DFT results

| Compound | Space group | System | Functional | Remark | Result | experiment |
|---|---|---|---|---|---|---|
| trigonal Ba$_2$SrTi$_3$O$_9$ | P-3m1 | uniaxial [11-20] strain of -3% | vdW-DF2 | - | calculated smallest direct gap 1.798 eV | - |
| demicheleite-(Cl) (BiSCl) | - | - | SevenNet-l3i5+D3(BJ) (machine-learned potential) | - | average volume per atom 25.4 Å³ per atom | volume 25.79 Å³/atom (diffraction) |
| LaLuAl2O6 | P4/mmm | - | SevenNet-0 (machine-learned potential) | - | average volume per atom 10.5 Å³ per atom | - |
| monoclinic CdAlS$_2$Cl | P2/m | at p = 3 GPa | DFT (LDA) | - | average volume per atom 20.4 Å³ per atom | - |
| orthorhombic Ru$_2$CoAl$_3$ | Pmmm | - | PET-OMat-S (machine-learned potential) | - | frequency of the lowest Γ-point optical mode (negative values denote imaginary frequencies) 80.21 1/cm | - |
| MoS$_2$ | - | 2D form, ε$_{xx}$ = +1%, other strain components zero, x ∥ shortest lattice vector | DFT-PBE | - | nearest-neighbor distance averaged over all atoms 2.411 Å; separation of the outermost nuclei along the surface normal 3.115 Å; minimum distance from S to its nearest neighbors 2.411 Å; longest S bond length in the first coordination shell 2.418 Å | - |
| hexagonal Ti$_3$Co$_3$GeSi$_2$ | P-62m | +1.6% biaxial strain parallel to (0001) | DFT-PBE | - | density of electronic states g(E) within roughly 0.2 eV on either side of the Fermi level 0.865 states/eV per atom; strain energy per atom 5.050 meV/atom; average in-plane stress (tensile positive) 3.992 GPa | - |
| Ti3ReS8 | P-6m2 | at 0.5 GPa | GFN1-xTB (tight binding) | doubtful: it relaxed to a cell whose proportions differ from the given one's by over 8% | density of electronic states g(E) within roughly 0.4 eV on either side of the Fermi level 0.659 states/eV per atom | - |
| AlB2N3 | Imm2 | +2.25% shear strain between [010] and [001] | DFT-PBE | - | CBM effective mass 0.41 mₑ | - |
| tetragonal TiSiO$_4$ | I-4 | - | MACE-MPA-0 (machine-learned potential) | - | single-crystal elastic constant C11 46.65 GPa; single-crystal elastic constant C12 -20.12 GPa; single-crystal elastic constant C13 9.13 GPa; single-crystal elastic constant C33 48.22 GPa; single-crystal elastic constant C44 -0.04 GPa | - |
| CsCl-type CoFe | - | - | DFT-PBEsol | - | magnetic moment per atom 2.23 Bohr magnetons per atom | saturation moment per atom 2.5 μB (0 K) |
| trigonal SnO$_2$ | P3$_2$21 | - | MACE-MPA-0 (machine-learned potential) | - | average volume per atom 19.4 Å³ per atom | SnO2 (P42/mnm): volume 11.92 Å³/atom (diffraction) |
| orthorhombic SbNbO$_4$ | Cmmm | - | HSEsol | - | calculated band gap 0.92 eV | SbNbO4 (Pna21): band gap 3.1 eV (powder) |
| orthorhombic BiCrS$_2$Br$_2$ | Pmm2 | uniaxial [010] strain of +3.6% | rev-vdW-DF2 | - | density of electronic states g(E) within roughly 0.2 eV on either side of the Fermi level 0.259 states/eV per atom; spin polarisation of the electronic states near the Fermi level 98.99 %; largest atomic spin magnetic moment 3.019 μ_B; strain energy per atom 6.502 meV/atom; uniaxial tensile stress (negative in compression) 2.282 GPa | - |
| rhombohedral Cs$_2$O | R-3m | under biaxial strain of -3% in the (0001) plane, other dimensions fixed | DFT-PBE | - | frequency of the lowest Γ-point optical mode (negative values denote imaginary frequencies) 47.94 1/cm | - |
| monoclinic NbTa$_2$Ge$_2$Si$_4$ | C2 | - | DFT-PBE | - | density of electronic states g(E) within roughly 0.2 eV on either side of the Fermi level 0.365 states/eV per atom | - |
| antiperovskite Na$_3$OCl | - | +1% biaxial strain parallel to (001) | DFT-PBE | - | average volume per atom 19.3 Å³ per atom | unstrained Na3OCl (Pm-3m): volume 18.18 Å³/atom (diffraction) |
| tetragonal Mn$_2$Ni$_3$Zn | P4/mmm | - | DFT-PBE | - | calculated band gap 0.00 eV | - |
| monoclinic SnSiGe$_2$ | Cm | +1% biaxial strain parallel to (001) | GFN1-xTB (tight binding) | - | strain energy per atom 1.654 meV/atom; average in-plane stress (tensile positive) 1.052 GPa | - |
| trigonal Zn$_4$Ta$_2$O$_9$ | P-3c1 | under biaxial strain of +3% in the (10-10) plane, other dimensions fixed | SevenNet-l3i5+D3(BJ) (machine-learned potential) | - | strain energy per atom 19.80 meV/atom; average in-plane stress (tensile positive) 8.603 GPa | - |
| hexagonal In$_6$CS | P-6m2 | - | MACE-MPA-0 (machine-learned potential) | - | frequency of the lowest Γ-point optical mode (negative values denote imaginary frequencies) -159.3 1/cm | - |
| ε-FeSi | P2$_1$3 | - | DFT-PBE | without LO-TO splitting | highest Γ-point phonon frequency 464 1/cm | highest zone-centre phonon 454 cm⁻¹ (cubic B20, single crystal, 4 K, far-infrared reflectivity) |
| γ′-Fe$_4$C | - | uniaxial [110] strain of +0.8% | DFT-PBEsol | - | density of electronic states g(E) within roughly 0.2 eV on either side of the Fermi level 1.037 states/eV per atom; spin polarisation of the electronic states near the Fermi level -75.58 %; largest atomic spin magnetic moment 2.975 μ_B | - |
| tetragonal Li$_2$PbNP | P4/mmm | in the Li$_2$PbNAs lattice | r2SCAN+D3(BJ) | - | density of electronic states g(E) within roughly 0.2 eV on either side of the Fermi level 0.540 states/eV per atom | - |